Calculated properties

Within DFT-r2SCAN, Ba2OsBiO6 (space group R-3) (remark: doubtful: the cell is unstable against strain in DFT) is found to have an elastic tensor component C11 of 167.6 GPa, an elastic tensor component C12 of 158.4 GPa, an elastic tensor component C13 of 105.7 GPa, an elastic tensor component C33 of 189.1 GPa and an elastic tensor component C44 of 30.26 GPa. Cd2Zn2S3Te (space group R3m) was studied in PBE0, where its computed smallest direct gap equals 1.187 eV. ZnK₂S₂ (space group Ibam, orthorhombic) was studied in DFT-r2SCAN, where its mh* (harmonic average over directions) equals 1.440 mₑ. Within DFT-r2SCAN, C₆H₅FN₂S₂ (space group P2₁/c, monoclinic) (remark: doubtful: it includes the strain energy of another functional's geometry) is found to have a ΔHf of -0.07 eV/atom. RhCoTiSi (space group Cmmm, orthorhombic) (-1% biaxial strain parallel to (001)) was studied in WC, where its electronic DOS in a window of about ±0.4 eV centered on the Fermi energy equals 0.680 states/eV per atom. C₂HCl₅ (space group P2₁/c, monoclinic) was studied in rVV10, where its V/N equals 19.9 A^3/atom. Fe3In (space group Fm-3m) was studied in DFT-PBEsol (remark: without LO-TO splitting), where its highest Γ-point phonon frequency equals 263 cm⁻¹. Experiment gives ZrGeO4 (I41/a) a volume of 10.41 Å³/atom (diffraction). Within DFT-r2SCAN, zirconium germanate (space group P4̄m2, tetragonal) is found to have a V/N of 10.7 A^3/atom. Zn2VSe4 (space group I-4) (-1.2% biaxial strain in the (001) plane) was studied in DFT-r2SCAN, where its electronic DOS in a window of about ±0.2 eV centered on the Fermi energy equals 0.346 states/eV per atom, its near-EF spin polarization equals 100 %, its largest atomic spin magnetic moment equals 1.246 μB, its total energy per atom referenced to zero strain equals 1.325 meV atom⁻¹ and its direction-averaged in-plane stress σip (positive for tension) equals -0.650 GPa. ReVMo₂Te₈ (space group Imm2, orthorhombic) (+2% biaxial strain parallel to (010), zero out-of-plane strain) was studied in rev-vdW-DF2 (remark: doubtful: the gap is so narrow that the bands may be inverted), where its average electron effective mass equals 1.32 mₑ. Sc3IrZn2 (space group P4/mmm) was studied in SCAN, where its electronic DOS in a window of about ±0.4 eV centered on the Fermi energy equals 0.576 states/eV per atom. Within MVS, Ni₅Hf₄Y (space group P4/mmm, tetragonal) is found to have an electronic DOS in a window of about ±0.2 eV centered on the Fermi energy of 0.782 states/eV per atom. Be4FeSn (space group F-43m) was studied in PBEsol+DMFT, where its largest long-lived d-shell local moment in the paramagnetic state equals 0.000 μB and its largest instantaneous d-shell moment m_inst equals 1.604 μB. Within DFT-PBEsol, CdMgSSe (space group R3m, rhombohedral) (ε = +1.5% along [0001], all other strain components zero) is found to have a computed smallest direct gap of 1.111 eV. Ni9ZnSb2 (space group I4/mmm) (I4/mmm order with 67% unlike pairs) was studied in DFT-PBEsol, where its electronic DOS in a window of about ±0.4 eV centered on the Fermi energy equals 0.883 states/eV per atom, its isotropic shear modulus μ (Hill approximation) equals 86.33 GPa, its Hill-averaged Young's modulus equals 226.0 GPa, its maximum phonon frequency at Γ (simulation cell) equals 290.4 cm⁻¹, its energy relative to the ordered P4/mmm structure equals 2.345 meV atom⁻¹ and its VRH Poisson's ratio equals 0.309. body-centered cubic yttrium (under 2 GPa) was studied in PET-OMat-S (machine-learned potential), where its elastic tensor component C11 equals 22.47 GPa, its elastic tensor component C12 equals 50.16 GPa and its elastic tensor component C44 equals 19.20 GPa.